## monoclinic Cd2Pb2SSe3 (space group Cm), pressurized to 1.5 GPa
sX-LDA results
calculated smallest direct gap: 1.112 eV

## InSc2Al4N7 (space group R3m), +2% biaxial strain in the (0001) plane
GW (G₀W₀@HSE06) results
calculated smallest direct gap: 3.045 eV

## α-quartz silica, [11-20], [0001] shear strain component = +2.4%
HSE06 results
calculated smallest direct gap: 8.005 eV
median energy of the optical transitions: 15.88 eV
energy relative to the unstrained cell: 1.245 meV/atom
shear stress: 1.293 GPa
measured: unstrained SiO2 (P42/mnm): optical gap = 8.75 eV (single crystal, 290 K, optical absorption threshold)

## monoclinic Ca6SSe4Te (space group C2/m)
HSE06 results
calculated smallest direct gap: 3.483 eV

## tetragonal AgGaHg2Te4 (space group I-42m)
revPBE0 results
calculated smallest direct gap: 1.175 eV

## Zn4AlGaO7 (space group P63/mmc)
HSE06 results
calculated smallest direct gap: 3.035 eV

## tetragonal KLaO6Sn2 (space group P4/mmm)
HSE06 results
calculated smallest direct gap: 3.739 eV

## cubic CaF6MgRb2 (space group Fm-3m)
TPSSh results
calculated smallest direct gap: 8.413 eV

## monoclinic Bi2O7Sr2 (space group C2/m)
sX-LDA results
calculated smallest direct gap: 2.872 eV

## triclinic Ba8GeP8Sn3 (space group P1), biaxial ε∥ = -2.4%, (001) plane
SCAN results
calculated smallest direct gap: 0.555 eV

## orthorhombic Be2STe (space group Pmc2_1)
r²SCAN results
calculated smallest direct gap: 2.591 eV

## Mg7Se5Te2 (space group R3m), -1% uniaxial strain along [11-20]
HSE06 results
calculated smallest direct gap: 2.387 eV

## C18H4Cl4As4S4 (space group P-1), +1.5% uniaxial strain along [001]
HSE06+D3(BJ) results
calculated smallest direct gap: 1.595 eV

## rutile tin dioxide (space group P4_2/mnm), biaxial ε∥ = +3%, (100) plane
HSE06 results
calculated smallest direct gap: 2.555 eV
hole mass (harmonic mean over directions): 1.540 m_e
energy relative to the unstrained cell: 19.73 meV/atom
mean in-plane stress, positive in tension: 8.641 GPa
measured: unstrained SnO2 (rutile, P42/mnm): band gap = 3.54 eV (298 K, direct)

## rhombohedral Mg2Pb3Se5 (space group R-3m), (11-20) in-plane biaxial strain of +2%, no out-of-plane cell relaxation
PBEsol results
calculated smallest direct gap: 0.555 eV

## trigonal As2LaLi3 (space group P-3m1)
GW (G₀W₀@HSE06) results
calculated smallest direct gap: 1.542 eV

## stannite Cu2CdSiTe4 (space group I-42m)
mBJ results
calculated smallest direct gap: 0.979 eV

## tetragonal Cu2O2Sr (space group I4_1/amd), (100) in-plane biaxial strain of +2%, no out-of-plane cell relaxation
HSE06 results
calculated smallest direct gap: 3.227 eV
hole mass (harmonic mean over directions): 0.959 m_e
energy relative to the unstrained cell: 7.448 meV/atom
mean in-plane stress, positive in tension: 3.752 GPa
measured: unstrained Cu2O2Sr (tetragonal, I41/amd): band gap = 3.3 eV (direct)

## C5H11NO2 (space group P21/c), at 2 GPa
MGGAC results
calculated smallest direct gap: 6.885 eV

## orthorhombic Ge2N2O (space group Cmc2_1), +2% strain along the [010] axis, no transverse cell relaxation
PBE0@PBE results
calculated smallest direct gap: 5.024 eV

## CuInSi2O6 (space group R3)
r²SCAN results
calculated smallest direct gap: 0.829 eV

## TiPt2SSe5 (space group Cm)
rev-vdW-DF2 results
remark: doubtful: the gap is so narrow that the bands may be crossed or inverted
calculated smallest direct gap: 0.306 eV

## rhombohedral carbonyl sulfide (space group R3m), (10-10) in-plane biaxial strain of +2%, no out-of-plane cell relaxation
DD-r2SCANH results
calculated smallest direct gap: 8.964 eV

## C15H10O2 (space group P-1), at 2 GPa
LDA results
calculated smallest direct gap: 1.394 eV

## tetragonal Au2KP (space group I-42d), biaxial ε∥ = -1.5%, (001) plane
LDA results
calculated smallest direct gap: 0.708 eV

## monoclinic SSe2 (space group P2_1), (001) in-plane biaxial strain of -3.6%, no out-of-plane cell relaxation
r2SCAN+D3(BJ) results
calculated smallest direct gap: 1.517 eV

## orthorhombic potassium cyanide (space group Pmmn)
LDA results
calculated smallest direct gap: 5.045 eV

## triclinic C10H18Br2N4S2Sn (space group P-1), +2.4% strain along the [010] axis, no transverse cell relaxation
rVV10 results
remark: doubtful: the cells may differ in a second way, such as a distortion that only some of them made, so their differences needn't come from the stated change
calculated smallest direct gap: 3.174 eV

## C8H20Cu2I2N4S4 (space group P-1)
TM results
calculated smallest direct gap: 2.048 eV

## triclinic C6H2Ga2Cl2O4 (space group P-1), +1.6% strain along the [100] axis, no transverse cell relaxation
rVV10 results
calculated smallest direct gap: 0.994 eV

## monoclinic C6H9N3S2 (space group P2_1), pressurized to 1 GPa
HSE06+D3(BJ) results
calculated smallest direct gap: 2.753 eV

## Cd3Hg2ZnTe6 (space group Cm), +3% biaxial strain in the (001) plane, other dimensions held
HSE06 results
calculated smallest direct gap: 0.716 eV